Sr2Li2MgO2Se2 in I4/mmm, #139
functional: r2SCAN meta-GGA
hole eff. mass (directional harmonic avg.): 0.672 m0

CaMg2S3 in P-3m1, #164
functional: DFT (PBEsol)
bulk elastic modulus: 72 GPa

ordered Sr0.5Ca0.5PdO3 in Amm2, #38
functional: HSE06 hybrid DFT
unit-cell parameter a: 7.429 angstrom
b lattice parameter: 3.104 angstrom
lattice parameter c: 10.07 angstrom
crystallographic density Dx: 6.243 g cm⁻³
average nearest-neighbor distance: 2.074 angstrom

Li2Ga2Se3Te in C2, +2% biaxial strain in the (010) plane
functional: DFT (PBEsol)
calculated band gap: 1.90 eV

BaAgZn2 in R-3m, #166
functional: r2SCAN meta-GGA
resistivity ρ at 300 K: 42.1 micro-ohm cm

molybdenum(IV) oxide in R3m, #160
functional: optB88-vdW
mean atomic volume: 11.4 A^3/atom
experimental value: MoO2 (P21/c): volume = 10.83 Å³/atom (diffraction)

CaTl2SnSe4 in I-42m, #121
functional: HSE06 hybrid DFT
electron band mass: 0.50 m0

Ta2Nb7 in C2/m, +1% biaxial strain in the (100) plane
functional: HSE12s
calculated band gap: 0.00 eV

SrPtO3 in Cmcm
functional: r²SCAN+D3(BJ)
remark: doubtful
hole eff. mass (directional harmonic avg.): 1.888 m0

AgCuZnSiTe4 in I-4, #82
functional: DFT (PBEsol)
remark: without LO-TO splitting
maximum zone-center phonon frequency (no LO-TO splitting): 337 1/cm

ordered Ta1.5Nb0.5W in Cmm2, #35
functional: MACE-MPA-0 (machine-learned potential)
remark: without LO-TO splitting
maximum zone-center phonon frequency (no LO-TO splitting): 179 1/cm

Er2BiN2 in I4/mmm, #139
functional: LDA+U
electronic DOS in a window of about ±0.2 eV centered on the Fermi energy: 0.463 states/eV per atom
spin polarization around the Fermi energy: 17.39 %
largest atomic spin magnetic moment: 2.913 Bohr magnetons

In2BiSbSe4 in P2/m, #10, -1.6% (001) biaxial strain
functional: PET-OMAD-S (machine-learned potential)
remark: without LO-TO splitting
maximum zone-center phonon frequency (no LO-TO splitting): 153 1/cm

WRh in Pmma, #51
functional: DFT (PBEsol)
min. optical phonon freq. at Γ (imag. as negative): 90.38 1/cm

IrCuAl4 in P4/mcc, #124
functional: rev-vdW-DF2
electronic DOS in a window of about ±0.4 eV centered on the Fermi energy: 0.408 states/eV per atom

BaRa2PbF8 in P4/mmm, #123
functional: PET-MAD-S 1.6 (machine-learned potential)
mean atomic volume: 20.3 A^3/atom

ordered In0.6Ga0.4As0.8Sb0.2 in R3m, #160, pressure: 1.5 GPa
functional: r2SCAN meta-GGA
remark: without LO-TO splitting
maximum zone-center phonon frequency (no LO-TO splitting): 257 1/cm

CuPd in P3m1, #156
functional: HSE06 hybrid DFT
mean atomic volume: 13.6 A^3/atom
experimental value: CuPd (Pm-3m): volume = 13.34 Å³/atom (diffraction)

ordered Mg0.8Zn0.2Se0.4Te0.6 in R3m, #160
functional: DFT (PBEsol)
bulk elastic modulus: 41 GPa

rhombohedral BFO in R3c, #161, -1% [0001] uniaxial strain
functional: HSE06 hybrid DFT
calculated band gap: 3.47 eV

Mg2PbSiP4 in I-4, #82
functional: HISS
electron band mass: 0.36 m0

ordered Sc0.25In0.5Al0.25N in R3m, #160, +2% (0001) biaxial strain
functional: evGW0@r²SCAN
calculated band gap: 2.46 eV

ordered Ge0.125Si0.875 in R3, #146
functional: r2SCAN meta-GGA
crystallographic density Dx: 3.003 g cm⁻³
average nearest-neighbor distance: 2.330 angstrom
unit-cell parameter a: 9.447 angstrom
lattice parameter c: 5.779 angstrom
avg. NN distance at the Ge site (4 neighbors): 2.420 angstrom

vanadium(IV) selenide in Pbca, #61
functional: r2SCAN meta-GGA
net magnetic moment μ: 0.40 μ_B/atom

KInO2 in P63/mmc, #194, +1% (11-20) biaxial strain
functional: DFT-LDA
strain energy per atom: 1.744 meV/atom
average in-plane normal stress (+ tensile, − compressive): 1.979 GPa

BeCu2GeSe3S in Cm, #8
functional: r²SCAN+rVV10
enthalpy of formation: -0.48 eV atom⁻¹

HfTa3C4 in Pm-3m
functional: OFR2
mean atomic volume: 11.3 A^3/atom

C40 vanadium disilicide in P6222, #180
functional: r2SCAN meta-GGA
remark: without LO-TO splitting
maximum zone-center phonon frequency (no LO-TO splitting): 429 1/cm

cadmium selenate in Pmn21, #31, same cell size and shape as MgSeO4
functional: HSE06 hybrid DFT
calculated band gap: 4.30 eV

CaMnS2O8 in C2/m, #12
functional: SCAN+rVV10
largest atomic spin magnetic moment: 4.581 Bohr magnetons

SrGaScS4 in P4/nbm, #125
functional: r²SCAN0
calculated band gap: 4.75 eV

Pt5Ag in Cmmm, #65, same cell size and shape as Pt5Cu
functional: DFT (PBEsol)
min. optical phonon freq. at Γ (imag. as negative): 116.1 1/cm